First-principles data

When WSe2 (P63/mmc) is measured, the smallest direct gap is 1.69 eV (as the energy of the A exciton, extrapolated to 0 K, by reflectance contrast spectroscopy, on a flake 20 nm thick).
Task: estimate the DFT (PBE) result for 2H-tungsten(IV) selenide.
Answer: theoretical direct gap E_g,dir 1.518 eV

Q: What does DFT-LDA give for ZrSi4GeN8 (I-4)?
A: The theoretical direct gap E_g,dir is 2.504 eV.

In the lab, SiO2 (P42/mnm) shows an optical gap of 8.75 eV (single crystal, 290 K, optical absorption threshold).
Task: estimate the DFT (PBE) result for SiO2 (Ima2).
Answer: theoretical direct gap E_g,dir 5.895 eV

Task: estimate the HSE06@PBE result for ordered MoS0.25Se0.25Te1.5 (Pm) (ε_[010] = +1.5%, uniaxial).
Answer: theoretical direct gap E_g,dir 1.293 eV

Task: estimate the DFT (PBEsol) result for Li12Au4SO11 (Amm2) (ε_[010] = -0.75%, uniaxial).
Answer: theoretical direct gap E_g,dir 1.694 eV

Task: estimate the HSE06@PBE result for SrMgS2 (R-3m) (ε_[11-20] = +2%, uniaxial).
Answer: theoretical direct gap E_g,dir 3.980 eV

Task: estimate the WC result for cubic perovskite lead(II) titanate.
Answer: theoretical direct gap E_g,dir 1.570 eV

Q: What does HSE06 hybrid DFT give for Ga3V3N8 (Pm)?
A: The theoretical direct gap E_g,dir is 1.688 eV.

Task: estimate the PBE0@PBE result for KAsO2 (potassium metaarsenite) (Pbcm) (+1% (100) biaxial strain).
Answer: theoretical direct gap E_g,dir 5.962 eV

As measured, GeO2 (rutile, P42/mnm) has a band gap of 4.68 eV (10 K, optical absorption).
Task: estimate the r2SCAN meta-GGA result for GeO2 (germanium(IV) oxide) (C2221).
Answer: theoretical direct gap E_g,dir 4.110 eV

Q: What does HSE06 hybrid DFT give for YAlN2 (P4/mmm) (lattice fixed to that of YScN2)?
A: The theoretical direct gap E_g,dir is 0.965 eV.

Q: What does DFT (PBE) give for ordered Hf0.25Zr0.5Ti0.25O2 (I-4) (ε_[001] = +2%, uniaxial)?
A: The theoretical direct gap E_g,dir is 3.537 eV.